Computed values

* V3WCo4Ge4 in Pm: PBEsol mean atomic volume 13 Å^3/atom
* LaAuOS in Cmme, orthorhombic: SevenNet-0 (machine-learned potential) mean atomic volume 20 Å^3/atom
* Ni2Cu2Zn in R-3m: PBEsol mean atomic volume 11 Å^3/atom
* RbZnAuTe$_2$ in Cmme, orthorhombic, +2.4% isotropic strain within the (010) plane: HSE06 mean atomic volume 35 Å^3/atom
* Y2TaNbSn2 in P-4m2: PET-MAD-S 1.6 (machine-learned potential) mean atomic volume 24 Å^3/atom
* BaSiP2O8 in C2/m, -0.8% biaxial strain in the (001) plane: r2SCAN mean atomic volume 12 Å^3/atom
* SrGeBr$_6$ in Fm-3m, cubic: r2SCAN mean atomic volume 42 Å^3/atom
* NbWCu2Al4 in C222, P-4m2 order: PET-OMAD-S (machine-learned potential) mean atomic volume 14 Å^3/atom
* Ir$_3$PtPd in R3m, rhombohedral, pressure: 2.5 GPa: r2SCAN mean atomic volume 14 Å^3/atom
* SrAuSn2 in Cmcm: SevenNet-0 (machine-learned potential) mean atomic volume 29 Å^3/atom
* ZrPd$_2$Cu in I4/mmm, tetragonal, -3% isotropic strain within the (110) plane: PBEsol mean atomic volume 15 Å^3/atom
* In$_5$GaSb$_5$As in P3m1, trigonal, -0.75% isotropic strain within the (0001) plane: PET-OMAD-S+D3(BJ) (machine-learned potential) mean atomic volume 31 Å^3/atom
* Ti6RhPd in Pm-3: r2SCAN mean atomic volume 16 Å^3/atom
* AgIn$_3$N$_2$Se$_2$ in P-4m2, tetragonal: r2SCAN mean atomic volume 21 Å^3/atom
* YTlSe$_2$ in R-3m, rhombohedral: PET-OMat-S (machine-learned potential) mean atomic volume 30 Å^3/atom
* C12H6N2O2S in P21/c, at 6 GPa: r2SCAN+D3(BJ) (remark: doubtful: the cell isn't fully relaxed) mean atomic volume 9 Å^3/atom [experiment: C12H6N2O2S (P21/c) at ambient pressure: volume 10.99 Å³/atom (120 K, diffraction)]